{"formula": "orthorhombic Sr₂CaPd₃O₆", "sg": "Fmmm", "xc": "r2SCAN", "atomic volume [A^3/atom]": 15}
{"formula": "rhombohedral Fe₇PdSe₁₆", "sg": "R-3", "xc": "r2SCAN", "atomic volume [A^3/atom]": 16}
{"formula": "orthorhombic Zn₇P₁₀", "sg": "Fdd2", "xc": "r2SCAN+rVV10", "atomic volume [A^3/atom]": 18}
{"formula": "trigonal PdAu₂Te₆", "sg": "P-31m", "xc": "r2SCAN+rVV10", "atomic volume [A^3/atom]": 25}
{"formula": "trigonal TiTaN", "sg": "P3m1", "xc": "r2SCAN", "atomic volume [A^3/atom]": 13}
{"formula": "monoclinic YInS₃", "sg": "P2₁/m", "xc": "HSE06+D3", "atomic volume [A^3/atom]": 26}
{"formula": "hexagonal KNbS₂", "sg": "P6₃/mmc", "lab value": "volume = 19.65 Å³/atom (diffraction)", "xc": "r2SCAN", "atomic volume [A^3/atom]": 20}
{"formula": "tetragonal Mn₃FeCo₄", "sg": "P4/mmm", "xc": "r2SCAN+rVV10", "atomic volume [A^3/atom]": 11}
{"formula": "cubic BeO", "sg": "Fm-3m", "lab value": "BeO (P63mc): volume = 6.90 Å³/atom (diffraction)", "xc": "HSE06", "atomic volume [A^3/atom]": 6}
{"formula": "Rb6SBr4", "sg": "R-3c", "xc": "r2SCAN+rVV10", "atomic volume [A^3/atom]": 39}
{"formula": "triclinic Hf₄ZrC₄", "sg": "P-1", "xc": "r2SCAN", "atomic volume [A^3/atom]": 14}
{"formula": "tetragonal PbCu₃₂Hg₁₅O₆₄", "sg": "I-4", "xc": "r2SCAN+U", "atomic volume [A^3/atom]": 11}
{"formula": "CeNi(BO3)2", "sg": "R-3", "xc": "r2SCAN+U", "atomic volume [A^3/atom]": 11}